Computed values

InAl2GaAsPSb2 (P1), 2 + 2 superlattice by PET-OMat-S (machine-learned potential) → formation energy per atom -0.25 eV/atom
AlScSb2 (P63mc, No. 186) by SevenNet-0 (machine-learned potential) → formation energy per atom -0.41 eV/atom
CuCa2LiO4 (P4/mmm, No. 123) by RPA@r2SCAN → formation energy per atom -2.21 eV/atom
Au2V (Immm, No. 71) by rMS-RPBEl → formation energy per atom -0.19 eV/atom
NiAuO2 (R-3m, No. 166) by optB88-vdW (remark: doubtful: it includes the strain energy of another functional's geometry) → formation energy per atom -0.75 eV/atom
PtCr (P4/mmm, No. 123) by MACE-MPA-0 (machine-learned potential) → formation energy per atom -0.15 eV/atom
Zr2Si (P4/nmm, No. 129) by LDA → formation energy per atom -0.74 eV/atom; vs measured: Zr2Si (I4/mcm): formation enthalpy -210 kJ/mol (298 K)
GaInAl2Mn4 (P4/mmm, No. 123), m/n superlattice, m = 2, n = 2 by PBEsol → formation energy per atom -0.07 eV/atom
WS2 (R-3m, No. 166) by RPA@r2SCAN → formation energy per atom -0.66 eV/atom; vs measured: WS2 (P63/mmc): formation enthalpy -0.8962 eV/atom (thermochemical tables)
BaAg2SbAs (P4/mmm), 2 + 2 superlattice by r2SCAN → formation energy per atom -0.57 eV/atom
CoVSiGe (Pmm2, No. 25), m/n superlattice, m = 1, n = 1 by PBEsol → formation energy per atom -0.36 eV/atom
BiPbSnSbO4Cl2 (Cm, No. 8), m/n superlattice, m = 2, n = 2 by LDA (remark: doubtful: it includes the strain energy of another functional's geometry) → formation energy per atom -1.51 eV/atom
MnP-type PdSi (Pnma, No. 62) by MACE-MPA-0 (machine-learned potential) → formation energy per atom -0.55 eV/atom; vs measured: formation enthalpy -54 kJ/mol
GaInCu2O4 (R-3m, No. 166), m/n superlattice, m = 2, n = 2 by PBEsol → formation energy per atom -1.25 eV/atom
Nb6TeS (F4132, No. 210), m/n superlattice, m = 2, n = 2 by r2SCAN → formation energy per atom -0.21 eV/atom
Sn2Co (I4/mcm, No. 140) by MACE-MPA-0 (machine-learned potential) → formation energy per atom -0.07 eV/atom